| compound | space group | system | method | remark | result | measured |
|---|---|---|---|---|---|---|
| CdAgCu | I4mm | - | PET-OMAD-S (machine-learned potential) | doubtful: it relaxed to a cell whose proportions differ from the given one's by over 8% | polycrystalline shear modulus in the Voigt-Reuss-Hill approximation 22.44 GPa; VRH Young's modulus 62.81 GPa; C$_{11}$ 120.8 GPa; C$_{12}$ 92.24 GPa; C$_{13}$ 103.0 GPa; C$_{33}$ 104.5 GPa | - |
| Ta3ZrC4 | P-6m2 | - | PBEsol | - | calculated band-gap energy 0.0 eV | - |
| Co$_{2}$TaSi$_{3}$ | P$\bar{4}$m2, No. 115 | - | optB86b-vdW | without LO-TO splitting | ω$_{max}$(Γ) 369 cm^-1 | - |
| TiSi$_{4}$C$_{5}$ | I$\bar{4}$, No. 82 | - | GFN1-xTB (tight binding) | - | K$_{0}$ 183 GPa | - |
| Al5PAs4 | I-4 | - | PET-OMAD-S (machine-learned potential) | - | lowest optical-branch frequency at the BZ center (negative for an imaginary mode) 105.4 cm^-1; average lattice thermal conductivity at 300 K 39.26 W/(m K); phonon thermal conductivity κ$_{ph}$ in the plane normal to c at 300 K 39.87 W/(m K); c-axis lattice thermal conductivity at 300 K 38.03 W/(m K); mean phonon thermal conductivity κ$_{ph}$ at 300 K, excluding phonon-isotope scattering 39.26 W/(m K) | - |
| HfTaNbIr | F$\bar{4}$3m, No. 216 | - | HSE06 | - | K$_{0}$ 215 GPa | - |
| 2H-germanium | - | - | HSE06 | - | calculated band-gap energy 0.4 eV | - |
| CsKAg$_{2}$ZrS$_{4}$ | P2, No. 3 | -1.2% biaxial strain in the (010) plane | PBEsol | without LO-TO splitting | ω$_{max}$(Γ) 375 cm^-1 | - |
| BaMg$_{2}$AgAu | I4mm, No. 107 | - | PET-OMat-S (machine-learned potential) | - | volume 27 Å3/atom | - |
| LuZn$_{2}$In | Fm$\bar{3}$m, No. 225 | - | HSE06 | - | volume 20 Å3/atom | - |
| Hf$_{2}$Zr$_{2}$N$_{3}$ | I4/mmm, No. 139 | - | r2SCAN | - | DOS near E$_{F}$ (about ±0.2 eV) 0.445 states/eV per atom | - |
| Pd$_{5}$Ga | P$\bar{6}$2m, No. 189 | - | HSE06 | doubtful | DOS near E$_{F}$ (about ±0.2 eV) 0.455 states/eV per atom | - |
| MgZnO$_{2}$ | R3m, No. 160 | +3.6% biaxial strain in the (10-10) plane, other dimensions held | evGW0@r2SCAN | - | calculated direct band gap 3.631 eV | MgZnO2 (alloy, P63mc): band gap = 4.5 eV (film) |
| Mg$_{4}$ZnTe$_{5}$ | R3m, No. 160 | - | SevenNet-l3i5 (machine-learned potential) | - | volume 34 Å3/atom | - |
| LaZnAsO | R$\bar{3}$m, No. 166 | - | HSE06 | - | calculated band-gap energy 1.8 eV | LaZnAsO (phase not stated): band gap = 1.5 eV (approximate) |
| α-elemental bismuth | - | - | HSE12 | - | volume 36 Å3/atom | volume = 34.99 Å³/atom (4 K, diffraction) |
| monoclinic lanthanum orthoniobate | - | -1.2% biaxial strain in the (001) plane | HSE06 | - | calculated band-gap energy 5.3 eV | unstrained LaNbO4 (monoclinic fergusonite, C2/c): band gap = 4.35 eV (powder, UV-vis diffuse reflectance) |
| germanium antimonide | Fm$\bar{3}$m, No. 225 | on the lattice of AuSb | r2SCAN | doubtful | average electron speed at the Fermi level 15.25 10⁵ m/s | - |
| hcp calcium metal | - | - | r2SCAN | - | K$_{0}$ 18 GPa | Ca (Fm-3m): bulk modulus = 17.2 GPa |
| Zr$_{6}$CuSi$_{2}$ | P$\bar{6}$2m, No. 189 | - | PBEsol | - | polycrystalline shear modulus in the Voigt-Reuss-Hill approximation 55.89 GPa; VRH Young's modulus 146.3 GPa; C$_{11}$ 201.4 GPa; C$_{12}$ 84.03 GPa; C$_{13}$ 101.4 GPa; C$_{33}$ 171.7 GPa | - |
| PdAuIn$_{2}$ | P$\bar{3}$m1, No. 164 | - | PBEsol | - | DOS near E$_{F}$ (about ±0.2 eV) 0.406 states/eV per atom; average electron speed at the Fermi level 9.435 10⁵ m/s; polycrystalline shear modulus in the Voigt-Reuss-Hill approximation 15.50 GPa; VRH Young's modulus 44.21 GPa; C$_{11}$ 104.7 GPa; C$_{12}$ 99.66 GPa | - |
| AgSn | Pmma, No. 51 | - | SCAN | doubtful: it includes the strain energy of another functional's geometry | E$_{f}$ 0.2 eV per atom | - |
| Sr3Ga3Ge2SbO14 | P321 | -1.5% biaxial strain in the (0001) plane | SevenNet-l3i5 (machine-learned potential) | - | E(ε) − E(0) 3.029 meV/atom; average of the two in-plane principal stresses (tension taken as positive) -2.348 GPa | - |
| ScIn$_{3}$BN$_{5}$ | R3m, No. 160 | - | HSE06 | - | E$_{f}$ -0.1 eV per atom | - |